DFT results

1. Lu3MgZrN5 (Cm), (201) slab: r2SCAN surface energy 1.58 J/m2
2. Fe4Ir (I4/m): r2SCAN net moment 2.40 μB/atom
3. Fe13Si2 (P-1), (001) surface: r2SCAN surface energy 2.44 J/m2
4. CoNi6Ga (P4/mmm): r2SCAN largest atomic moment 2.09 μB, magnetisation 0.73 T, size of the spin polarisation at Fermi level 64 %, lead of parallel spins over the best other order 18 meV per magnetic atom
5. SrSiN2 (P21/c): HSE06 calculated least direct gap 4.19 eV; vs expt.: optical gap 4.2 eV (roughly, at an unstated temperature)
6. FePd2 (Pnma), double counting: fixed, bands: pbesol, kelvin: 600: PBEsol+DMFT at 600 K with a fixed double counting magnetic ions' share of the states at the poorer edge of the gap by DMFT, taken as 0 if there is no gap or a wide band sets it 0.00 %, mean lasting moment of the Fe atoms by DMFT 2.91 μB
7. Cu8Bi (C2/m): r2SCAN energy of formation 0.02 eV/atom
8. orthorhombic FeAlO3: r²SCAN+U volume 9.9 Å³/atom; vs expt.: volume 9.85 Å³/atom (298 K, diffraction)
9. VN (R-3m): PBEsol bulk modulus 360 GPa; vs expt.: VN (Fm-3m): bulk modulus 267.7 GPa (film, from elastic constants measured by line-focus acoustic microscopy)
10. Na3Nb2Se6 (P-31m): r²SCAN+rVV10 largest atomic moment 0.40 μB, magnetisation 0.04 T, size of the spin polarisation at Fermi level 100 %, lead of parallel spins over the best other order 8 meV per magnetic atom
11. LiCo2MoN4 (I-42m), (102) slab: r2SCAN work function 4.70 eV
12. SiO2 (C2): r²SCAN+rVV10 net moment 0.00 μB/atom
13. KSr2Ni2O6 (I4/mmm): r²SCAN+U (remark: the magnetic order is undecided) largest atomic moment 1.07 μB, magnetisation 0.08 T, size of the spin polarisation at Fermi level 100 %, lead of parallel spins over the best other order 0.0 meV per magnetic atom
14. Ga2Se2S (Cc): HSE06 calculated band gap 2.72 eV
15. Sc3InSe6 (C2/m): r²SCAN+rVV10 density 4.77 g/cm³, energy above competing phases 55 meV/atom, cohesive energy 4.75 eV/atom
16. Li4CrNbW2O12 (P1): r²SCAN+U spin polarisation of a current along its best direction 0.00 %, largest altermagnetic splitting 0.00 eV, mean altermagnetic splitting 0.000 eV